Computed values

Compound & Space group & System & measured & Method & Result \\
\hline
Ni2PI & Pmn21 & (100) surface, 7.0 Å film & - & DFT (PBE) & surface energy γ 0.08 J m⁻² \\
ferroelectric lithium niobate & - & - & volume 10.55 Å³/atom (diffraction) & MACE-MPA-0 (machine-learned potential) & atomic volume 11.2 Å^3/atom \\